At the LAK level, Yb₄AgPt₃Sb₄ (space group P4̄3m) (remark: doubtful) shows a D(E) averaged from about 0.4 eV below to about 0.4 eV above E_F of 0.508 states/eV per atom.
According to LDA, Cd₃In₃Bi₃SeS₂ (space group Cm) has a D(E) averaged from about 0.4 eV below to about 0.4 eV above E_F of 0.096 states/eV per atom.
At the GGA-PBEsol level, RhSn2 (space group I4/mcm) (remark: doubtful) shows a D(E) averaged from about 0.4 eV below to about 0.4 eV above E_F of 0.402 states/eV per atom.
At the WC level, hcp Co (space group P63/mmc) shows a D(E) averaged from about 0.4 eV below to about 0.4 eV above E_F of 1.028 states/eV per atom, a DOS spin polarization near E_F of -38.88 % and a largest on-site spin moment of 1.624 μ_B. In experiments on it, the ordered moment is 1.71 μB (powder, for Co).
At the r²SCAN+SOC level, In₃Al₂SbTe₆ (space group C2/m) shows a D(E) averaged from about 0.4 eV below to about 0.4 eV above E_F of 0.241 states/eV per atom.
At the r²SCAN level, Nb₃WO₈ (space group Pm3̄m) (uniaxial [111] strain of +0.8%) shows a D(E) averaged from about 0.4 eV below to about 0.4 eV above E_F of 1.091 states/eV per atom, an E(ε) − E(0) of 0.210 meV atom⁻¹ and a uniaxial stress σ (positive in tension) of 1.076 GPa.
According to HSE06, beta-PdCu has a D(E) averaged from about 0.4 eV below to about 0.4 eV above E_F of 0.324 states/eV per atom.
According to HSE06, δ-AuSn (space group P6₃/mmc) has a D(E) averaged from about 0.4 eV below to about 0.4 eV above E_F of 0.288 states/eV per atom.
At the rVV10 level, ZrSn₃Te₈ (space group P2/m) shows a D(E) averaged from about 0.4 eV below to about 0.4 eV above E_F of 0.735 states/eV per atom, a G_VRH of 8.05 GPa, an E_VRH of 22.30 GPa, a maximum zone-centre vibrational frequency of the computational cell of 172.1 cm-1 and a Poisson's ratio (Voigt–Reuss–Hill average) of 0.385.
According to HSE12s, AuZn (space group Pmma) has a D(E) averaged from about 0.4 eV below to about 0.4 eV above E_F of 0.190 states/eV per atom.
According to optPBE-vdW, BaHfP₂ (space group C2/m) has a D(E) averaged from about 0.4 eV below to about 0.4 eV above E_F of 0.191 states/eV per atom.
According to LDA, lanthanum monoxide (LaO) (space group Fm3̄m) (remark: doubtful) has a D(E) averaged from about 0.4 eV below to about 0.4 eV above E_F of 0.396 states/eV per atom.
At the r²SCAN level, NbCr₃C₄ (space group Pm3̄m) shows a D(E) averaged from about 0.4 eV below to about 0.4 eV above E_F of 0.550 states/eV per atom, a DOS spin polarization near E_F of 76.82 %, a maximum zone-centre vibrational frequency of the computational cell of 665.8 cm-1 and a largest on-site spin moment of 2.246 μ_B.
At the r²SCAN+rVV10 level, ordered PdAl₀.₅Ga₀.₅ (space group P4/mmm) shows a D(E) averaged from about 0.4 eV below to about 0.4 eV above E_F of 0.296 states/eV per atom.
According to WC, CaMgAgAuZn (space group C222₁) has a D(E) averaged from about 0.4 eV below to about 0.4 eV above E_F of 0.446 states/eV per atom.
At the HISS level, ZrTi2N3 (space group P4/nmm) shows a D(E) averaged from about 0.4 eV below to about 0.4 eV above E_F of 0.278 states/eV per atom.